Task: estimate the anisotropic Eliashberg theory in PBEsol result for rock-salt niobium carbide in Fm$\bar{3}$m.
Answer: superconducting temperature by anisotropic Eliashberg theory 11.7 K
Measurements on NbC (Fm-3m) find a superconducting temperature of 11.1 K.

Q: What does anisotropic Eliashberg theory in PBEsol give for GaNiZn in P4$_2$/mmc?
A: The superconducting temperature by anisotropic Eliashberg theory is 0.0 K.

Task: estimate the anisotropic Eliashberg theory in PBEsol result for Li10BaMg2 in Fmmm.
Answer: superconducting temperature by anisotropic Eliashberg theory 0.3 K

Task: estimate the anisotropic Eliashberg theory in PBEsol result for Cu$_7$Ga$_3$Li$_2$ in I4/mmm.
Answer: superconducting temperature by anisotropic Eliashberg theory 0.1 K

Q: What does anisotropic Eliashberg theory in PBEsol give for hexagonal zirconium monophosphide?
A: The superconducting temperature by anisotropic Eliashberg theory is 0.0 K.

Q: What does anisotropic Eliashberg theory in PBEsol give for B$_2$La$_3$N$_3$Ni$_2$ in I4/mmm?
A: The superconducting temperature by anisotropic Eliashberg theory is 1.5 K.
Experiment gives it a superconducting temperature of 12 K (the lower end of 12–13 K).

Q: What does anisotropic Eliashberg theory in PBEsol give for AgBa$_6$Pd$_2$ in P$\bar{3}$1m?
A: The superconducting temperature by anisotropic Eliashberg theory is 0.0 K.

Q: What does anisotropic Eliashberg theory in PBEsol give for DySe in Fm-3m?
A: The superconducting temperature by anisotropic Eliashberg theory is 3.5 K.